## cubic CdBe3Te4 [P-43m]
PET-MAD-S 1.6 (machine-learned potential) results
mean lattice thermal conductivity at 300 K: 12.92 W/(m K)
mean lattice thermal conductivity at 300 K with a single isotope of each element: 13.57 W/(m K)

## monoclinic ordered Ge0.25Si0.75 [P2/m], -0.5% biaxial strain parallel to (010)
DFT (PBEsol) results
lowest optical phonon at the zone centre (negative if imaginary): 68.91 cm⁻¹

## tetragonal Ga2Ni3W [P4/mmm]
hybrid DFT (HSE06) results
energy of formation: -0.2 eV/atom

## tetragonal RuSrBa2O6 [I4/m], -0.5% biaxial strain parallel to (001)
PET-OMat-S (machine-learned potential) results
remark: not the ground state
lowest optical phonon at the zone centre (negative if imaginary): 42.30 cm⁻¹

## cubic Lu2B [Fm-3m]
HSE03 results
theoretical band gap: 0.0 eV

## hexagonal Hg3Pt2Sr [P6/mmm]
DFT (r2SCAN) results
remark: without LO-TO splitting
top optical phonon: 167 cm-1

## PbCd4Se5 [Imm2]
DFT (LDA) results
volume: 29 Å³/atom

## tetragonal TlCs4I4Cl [I4], ε = +1.6% along [100], all other strain components zero
hybrid DFT (HSE06) results
remark: without LO-TO splitting
top optical phonon: 103 cm-1

## orthorhombic GaInB2Sb4 [Amm2]
DFT (r2SCAN) results
remark: without LO-TO splitting
top optical phonon: 509 cm-1

## Cd3Pt4In [I4/mmm]
HSE12 results
density of states within about 0.2 eV of the Fermi level: 0.186 states/eV per atom

## TaNb2TiN4 [P3m1], on the lattice of TaNb2VN4
SCAN results
density of states within about 0.2 eV of the Fermi level: 0.318 states/eV per atom

## orthorhombic CoGe2 [Cmce], -1.5% biaxial strain parallel to (001)
PET-OMat-S (machine-learned potential) results
volume: 14 Å³/atom

## rhombohedral ScInO2 [R-3m]
DFT (r2SCAN) results
theoretical band gap: 0.0 eV

## VSn2Se6 [R-3]
r²SCAN+D3(BJ) results
remark: not the ground state; doubtful
volume: 24 Å³/atom

## CdSnSe2 [P4/mmm], on the lattice of PbSnSe2
DFT (r2SCAN) results
remark: without LO-TO splitting
top optical phonon: 93 cm-1

## tetragonal Zn2SiO4 [I-42m], at a pressure of 6 GPa
HSEsol results
theoretical smallest direct gap: 5.222 eV
experiment: Zn2SiO4 (willemite, R-3) at ambient pressure: band gap = 5.4 eV

## rhombohedral Li2RbSbBr6 [R-3]
mBEEF results
energy of formation: -1.4 eV/atom

## tetragonal Li2O [P4_2/mnm], +0.75% uniaxial deformation along [100]
rigid-ion Morse (force field) results
energy relative to the unstrained cell: -0.105 meV/atom
uniaxial stress, positive in tension: -0.384 GPa

## triclinic BiSb3P4Te4 [P1]
DFT (LDA) results
bulk modulus: 22 GPa

## trigonal Al3P2As [P3m1], +2.25% biaxial strain parallel to (0001)
TASK results
theoretical smallest direct gap: 3.478 eV

## rhombohedral Lu2AsTe [R-3m]
DFT (PBEsol) results
bulk modulus: 78 GPa

## tetragonal Fe2Ba2OSe2F2 [I4/mmm]
optB88-vdW results
volume: 19 Å³/atom
experiment: volume = 19.08 Å³/atom (293 K, diffraction)

## tetragonal PbSnBe2Sb4 [I-4]
vdW-DF3-opt1 results
energy of formation: 0.1 eV/atom

## KBiF4 [P4/mmm]
DD-PBE0 results
theoretical smallest direct gap: 8.500 eV

## monoclinic AlHf2SiGe [Cm]
hybrid DFT (HSE06) results
density of states within about 0.4 eV of the Fermi level: 0.325 states/eV per atom
highest zone-centre vibration of the computed cell: 427.9 cm⁻¹
energy of mixing from Hf2AlSi2 and Hf2AlGe2 in the Immm structure: 4.733 meV/atom

## Rb2MgZnSTe2 [Cm]
DFT (PBEsol) results
transverse speed of sound in a polycrystal: 1.679 km/s
elastic Debye temperature: 175.5 K

## monoclinic InSbTe3 [Cm]
HSE06+D3(BJ) results
volume: 30 Å³/atom

## hexagonal Lu2TeSeH2 [P-6m2], periodic 2/2 multilayer
DFT (PBEsol) results
energy of formation: -1.3 eV/atom

## K2CsSbO4 [I-4]
r²SCAN+D3(BJ) results
remark: without LO-TO splitting
top optical phonon: 719 cm-1

## bcc Nb, +0.75% uniaxial deformation along [001]
DFT (PBEsol) results
resistivity times mean free path, ρλ (in the basal plane): 3.825 10⁻¹⁶ Ω m²
resistivity times mean free path, ρλ (along c): 3.862 10⁻¹⁶ Ω m²
energy relative to the unstrained cell: 0.582 meV/atom
uniaxial stress, positive in tension: 1.281 GPa

## akimotoite (MgSiO3) [R-3], +2.25% shear strain between [11-20] and [0001]
rigid-ion Morse (force field) results
remark: without LO-TO splitting
top optical phonon: 920 cm-1
experiment: unstrained MgSiO3 (R-3): highest zone-centre phonon = 802 cm⁻¹ (powder, 293 K, Raman spectroscopy)

## orthorhombic SnPt [Pnma]
MACE-MPA-0 (machine-learned potential) results
volume: 20 Å³/atom
experiment: SnPt (P63/mmc): volume = 19.81 Å³/atom (diffraction)